{"formula": "TaCrN₂ (tantalum chromium nitride)", "sg": "Imm2", "case": "in the TaNbN₂ lattice", "xc": "SCAN", "calculated E_g [eV]": 0.00}
{"formula": "Sr2WReO6", "sg": "Fm-3m", "xc": "DFT (PBE)", "calculated E_g [eV]": 0.00}
{"formula": "ScAl₂N₃ (scandium aluminum nitride)", "sg": "P3m1", "case": "ε_biax = -1% in the (0001) plane", "xc": "DFT (PBE)", "calculated E_g [eV]": 2.94}
{"formula": "Sn₂Sb₂Se₅", "sg": "Cm", "xc": "WC", "calculated E_g [eV]": 0.00}
{"formula": "SrCaZr₂O₆ (strontium calcium zirconium oxide)", "sg": "Imm2", "xc": "PBE0@PBE", "calculated E_g [eV]": 6.43}
{"formula": "GeSi3C4", "sg": "P3m1", "case": "+0.75% biaxial strain in the (0001) plane", "xc": "HSE06@PBE", "calculated E_g [eV]": 2.94}
{"formula": "PtNi3Ti2Si2", "sg": "Pm", "case": "+2.4% uniaxial strain along [001]", "xc": "DFT (PBE)", "calculated E_g [eV]": 0.00}
{"formula": "TiOsSb (titanium osmium antimonide)", "sg": "P31m", "xc": "DFT-LDA", "calculated E_g [eV]": 0.00}
{"formula": "TaVSe5", "sg": "Pm", "case": "at 4 GPa", "xc": "DFT (PBEsol)", "calculated E_g [eV]": 0.00}
{"formula": "C15 MgCu₂", "case": "under 10 GPa", "experimental value": "MgCu2 (Fd-3m) at ambient pressure: band gap 0 eV (metallic, no gap)", "xc": "LAK", "calculated E_g [eV]": 0.00}
{"formula": "ordered Ga₀.₇₅Al₀.₂₅N", "sg": "P4̄3m", "case": "ε_biax = +2% in the (001) plane", "experimental value": "Ga0.75Al0.25N (alloy, P63mc): band gap 3.95 eV (film, 106 nm, 300 K, spectroscopic ellipsometry)", "xc": "DFT (PBEsol)", "calculated E_g [eV]": 2.08}
{"formula": "Ta-Ru-Al compound Ta₃Ru₈Al", "sg": "R3m", "xc": "revPBE", "calculated E_g [eV]": 0.00}
{"formula": "Ga₄TeSeS₂", "case": "two-dimensional (2D) nanosheet, in-plane ε_xx = ε_yy = +4%", "xc": "DFT-LDA", "calculated E_g [eV]": 1.20}
{"formula": "cubic BaSnO3", "sg": "Pm-3m", "experimental value": "band gap 3.1 eV (perovskite)", "xc": "HSE06@PBE", "calculated E_g [eV]": 2.01}
{"formula": "GeBi₄Te₇", "sg": "P3̄m1", "case": "[11̄00]–[0001] shear strain: +4.5%", "experimental value": "unstrained GeBi4Te7 (P-3m1): band gap 0.22 eV (0 K, intrinsic conductivity against temperature)", "xc": "DFT-LDA", "calculated E_g [eV]": 0.30}
{"formula": "3C-SiC", "case": "ε_biax = +1.5% in the (110) plane", "experimental value": "unstrained SiC (3C, F-43m): band gap 2.39 eV (298 K)", "xc": "HSE06@PBE", "calculated E_g [eV]": 2.16}
{"formula": "SmSbTe", "sg": "P4/nmm", "case": "+3% biaxial strain in the (110) plane", "xc": "DFT (PBE)", "calculated E_g [eV]": 0.00}
{"formula": "Ge₂PBr", "case": "two-dimensional (2D) nanosheet", "xc": "PBE+D2", "calculated E_g [eV]": 1.18}
{"formula": "cubic perovskite PbMoO₃", "sg": "Pm3̄m", "xc": "r²SCAN+rVV10", "calculated E_g [eV]": 0.00}
{"formula": "Na₄SrSe₂F₂", "sg": "P4/mmm", "xc": "PBE+D3(BJ)", "calculated E_g [eV]": 1.38}
{"formula": "Pd₄GeTi", "sg": "P6̄m2", "case": "in the Pd₄GeSn lattice", "xc": "DFT (PBE)", "calculated E_g [eV]": 0.00}
{"formula": "NaLiFe₂F₆ (sodium lithium iron fluoride)", "sg": "Amm2", "case": "[001] axis strained uniaxially by -1%", "xc": "DFT (PBEsol)", "calculated E_g [eV]": 0.00}
{"formula": "FeB-type TiSi", "case": "uniaxial [001] strain of +2.4%, laterally clamped", "experimental value": "unstrained TiSi (Pnma): band gap 0 eV (metallic, no gap)", "xc": "DFT (PBEsol)", "calculated E_g [eV]": 0.00}
{"formula": "AlTaO4", "sg": "P-421m", "xc": "hybrid DFT (HSE06)", "calculated E_g [eV]": 5.07}